Calculated properties

Compound & Symmetry & System & Method & Result & measured \\
\hline
NbSeS & P-3m1, trigonal & - & r2SCAN+D4 & rigidity modulus 26 GPa; E-modulus 65 GPa & - \\
2H delafossite silver indium oxide & - & - & r2SCAN+rVV10 & atomic volume 15 Å³ per atom & AgInO2 (R-3m): volume 14.63 Å³/atom (diffraction) \\
ZnHfN2 & Pna2_1, orthorhombic & - & r2SCAN+rVV10 & calculated band gap 2.9 eV & - \\
PtSi7O16 & C2, monoclinic & - & HSE06 hybrid DFT & calculated direct gap Eg^dir 2.07 eV & - \\
ZrCoP & Pnma, orthorhombic & - & r2SCAN meta-GGA & calculated density 7.27 g/cc; formation energy with respect to competing phases -66 meV per atom; cohesive energy 5.74 eV/atom; density of states at the Fermi level 0.14 per eV per atom & - \\
Ca2AlVO5 & Ima2, orthorhombic & - & r2SCAN meta-GGA & formation energy -3.2 eV/atom & - \\
Ba4Al2Te2S5 & P4/mbm & neutral S vacancy, S-rich & r2SCAN meta-GGA & E_f 3.9 eV & - \\
SnNbO4 & Cm, monoclinic & neutral vacancy on the O sublattice & r2SCAN meta-GGA & net magnetic moment of the vacancy supercell relative to the pristine supercell 0.00 μ_B & - \\
Cu2ZnSiSeS3 & Cm, monoclinic & - & r2SCAN+rVV10 & calculated density 4.46 g/cc; formation energy with respect to competing phases 9 meV per atom; cohesive energy 3.95 eV/atom & - \\
MgHg2Cd2Te5 & I-4m2, tetragonal & - & HSE06 hybrid DFT & calculated direct gap Eg^dir 1.05 eV & - \\
Nb5GaSn2 & I4/mcm, tetragonal & - & r2SCAN meta-GGA & magnetic moment 0.0 μ_B/atom & - \\
Cu2GeSeS2 & Cc & - & r2SCAN+rVV10 & magnetic moment 0.0 μ_B/atom & - \\
NaSb5O8 & P-1 & - & HSE06 hybrid DFT & calculated direct gap Eg^dir 3.78 eV; calculated density 5.01 g/cc; formation energy with respect to competing phases 2 meV per atom & density 5.36 g/cm³ \\
FeIr8 & I4/mmm, tetragonal & - & r2SCAN meta-GGA & Wulff shape elongation 1; flatness of the Wulff construction 1.01; largest {hkl} Wulff area fraction 62 %; average surface energy of the equilibrium crystal shape 2.59 J m-2; E_form (5 nm NP) 0.268 eV/atom; sphericity (Wulff construction) 0.93 & - \\
La17Bi6ScO36 & P1, triclinic & - & r2SCANh & magnetic moment 0.0 μ_B/atom & - \\
anti-CdI2-type ditantalum carbide (01-11) & - & - & r2SCAN meta-GGA & E_ads(H) from r2SCAN -1.47 eV; E_ads(Cl) from r2SCAN -2.66 eV; r2SCAN-calculated ΔΔE_ads(H − Cl) 1.19 eV & - \\
LiTi5Sb3 & P6_3/mcm, hexagonal & - & r2SCAN+rVV10 & maximum local magnetic moment 0.84 μ_B; μ0M 0.05 T; absolute DOS spin polarization at EF 6 %; min(E_non-FM) − EFM -39 meV per magnetic atom & - \\
Ni2Pt3 (100) & P-1, triclinic & - & r2SCAN meta-GGA & surface energy 1.7 J m-2 & - \\
V3MoRu2 & Cmmm & - & r2SCAN meta-GGA & B0 262 GPa & - \\
Nb3N & Pnma, orthorhombic & Si interstitial & r2SCAN meta-GGA & binding energy of a single interstitial Si atom 0.33 eV; volume change on inserting one Si atom 14.9 Å³; ΔM_tot of the cell on adding one Si atom 0.00 μ_B & - \\
Tl2Cu2Zr3Se8 & C2/m, monoclinic & neutral vacancy on the Zr sublattice, zirconium chemical potential at its upper limit & r2SCAN+rVV10 & E_f 5.9 eV & - \\
MnNi4Zn3 (11-20) & R-3m, rhombohedral & slab: large & learned potential, on a structure that it relaxed and DFT didn't & E_ads(O) from an ML potential on its own relaxed geometry without DFT relaxation -0.06 eV & - \\
ZrWMo (011) & Imma, orthorhombic & - & r2SCAN meta-GGA & work function φ 3.1 eV & - \\
B19 MoIr & Pmma & - & r2SCAN meta-GGA & calculated density 16.24 g/cc; formation energy with respect to competing phases -69 meV per atom; cohesive energy 6.72 eV/atom; density of states at the Fermi level 0.65 per eV per atom & - \\